Within r²SCAN, CrRu2Ir6 (space group C2/m) is found to have a volume of 14 Å³ per atom.
Co3GaAl2 (space group P4/mmm) was studied in r²SCAN, where its reflectance at 589 nm equals 48.88 %, its refractive index at 589 nm equals 2.684, its extinction coefficient at 589 nm equals 2.725, its refractive index at 193 nm equals 2.644 and its extinction coefficient at 193 nm equals 2.208.
Within MACE-MPA-0 (machine-learned potential), ZrCo2As2 (space group P-3m1) is found to have a formation energy of -0.6 eV per atom.
BaCuPS4 (space group I-4) (+1.5% biaxial strain in the (001) plane) was studied in GGA-PBEsol, where its energy relative to the unstrained cell equals 1.351 meV/atom and its mean in-plane stress, positive in tension equals 0.619 GPa.
ScHSSe (space group Cmc21) (+3% (010) biaxial strain) was studied in HSE06+D3(BJ), where its onset of strong absorption (10 per μm) equals 3.132 eV, its reflectance at 589 nm equals 18.05 %, its refractive index at 589 nm equals 2.478, its extinction coefficient at 589 nm equals 0.000, its refractive index at 193 nm equals 1.690 and its extinction coefficient at 193 nm equals 1.410.
RbCaSbBr6 (space group P312) was studied in evGW0@r2SCAN, where its calculated band gap equals 5.2 eV.
Within Stillinger-Weber (force field), CdHgZn3Se5 (space group Imm2) (+3% biaxial strain in the (001) plane) is found to have a volume of 25 Å³ per atom.
Within vdW-DF3-opt1, RuZn7 (space group Fm-3m) is found to have a density of states within about 0.2 eV of the Fermi level of 0.487 states/eV per atom.
PbHg2Te3 (space group P-3m1) was studied in BLYP, where its volume equals 33 Å³ per atom.
Within HSE, Gd2MoO2 (space group I4/mmm) (+1% uniaxial strain along [001]) is found to have a largest spin moment on one atom of 6.865 μB.
Within r²SCAN, Ca4As2HBr (space group R-3m) is found to have a formation energy of -1.4 eV per atom.
FeSbO4 (space group I41md) (AFM, alternating (001) planes) was studied in r²SCAN, where its volume equals 11 Å³ per atom.
Within GGA-PBEsol, HfGeO4 (space group Cmmm) is found to have a transverse speed of sound in a polycrystal of 3.808 km/s and an elastic Debye temperature of 569.5 K.
Within r2SCANh, CsTmS2 (space group R-3m) (+1% (0001) biaxial strain) is found to have a magnetic moment of 0.5 μB per atom.
Within PBEsol+SOC, EuPt4Ag (space group F-43m) (remark: not the ground state) is found to have a largest spin moment on one atom of 6.303 μB and a largest orbital moment on one atom, in size of 0.731 μB.
N (space group Cmcm) (3 GPa) was studied in HSE06+D3, where its calculated band gap equals 8.8 eV. Measurements on N2 (Pa-3) find an optical gap of 8.5 eV (film, 6 K, VUV absorption).
Within GGA-PBEsol, CoPt2Ni9 (space group P4/mmm) (ε_[100] = -0.8%, uniaxial) is found to have a density of states within about 0.4 eV of the Fermi level of 1.447 states/eV per atom, a spin polarisation near the Fermi level of -56.36 %, a largest spin moment on one atom of 1.787 μB, an energy relative to the unstrained cell of 0.377 meV/atom and a uniaxial stress, positive in tension of -1.327 GPa.
Na2InBS4 (space group I-4) was studied in HSE, where its calculated band gap equals 3.7 eV.
Ta3WS6 (space group R3) was studied in MN15-L, where its density of states within about 0.2 eV of the Fermi level equals 0.504 states/eV per atom.
Zr3O (space group R-3c) (+2.25% uniaxial strain along [11-20], other dimensions held) was studied in r²SCAN, where its calculated band gap equals 0.0 eV.
Within rev-vdW-DF2, Sn2SeTe (space group Pmn21) is found to have a volume of 30 Å³ per atom.
Ta2Ni3 (space group P4/nmm) was studied in GGA-PBEsol, where its formation energy equals -0.3 eV per atom.
Within LAK, Li2SnGeS4 (space group Cm) (-1% (100) biaxial strain) is found to have an energy relative to the unstrained cell of 1.226 meV/atom and a mean in-plane stress, positive in tension of -0.861 GPa.
AlGeTe3 (space group P-31m) (in the InGeTe3 lattice) was studied in GW (G0W0 from PBEsol), where its calculated smallest direct gap equals 1.506 eV.